Computed values

Compound; Symmetry; Case; Functional; Calculated energy band gap [eV]; experiment
scheelite-type zirconium orthosilicate; -; at 4 GPa; DD-r2SCANH; 6.96; ZrSiO4 (body-centred tetragonal, I41/amd) at ambient pressure: band gap 6.5 eV (approximate experimental value)
triclinic SrAsP2; No. 2; on the lattice of BaAsP2; DFT-HSE06; 1.24; -
rhombohedral TiSTe; No. 166; -; DFT-HSE06; 0.00; -
palmierite-type strontium orthovanadate; -; -; DD-PBE0; 6.24; optical gap 3.85 eV (rhombohedral, fundamental absorption boundary, optical absorption)
rhombohedral germanium antimonide (GeSb); No. 160; -; DFT-HSE06; 0.00; -
Pu2C3-type diyttrium tricarbide; -; at 4 GPa; DFT-PBEsol; 0.00; Y2C3 (Pu2C3 type, I-43d) at ambient pressure: band gap 0 eV (a metal, no gap)
tetragonal mercuric telluride (HgTe); No. 136; -; HSE12; 0.26; HgTe (F-43m): band gap 0 eV (a semimetal, at an unstated temperature)
orthorhombic FePtPd14; No. 38; -; HISS; 0.00; -
Zr4PSe5; C2/m; +2.4% biaxial strain in the (001) plane; DFT (LDA); 0.00; -
rhombohedral CrNiF6; No. 148; -1% biaxial strain in the (0001) plane; r2SCAN0; 3.69; -
monoclinic Zn2Si2P3Sb; No. 5; -; M05; 2.43; -
rhombohedral La3S4; No. 166; -; DFT-HSE06; 0.00; -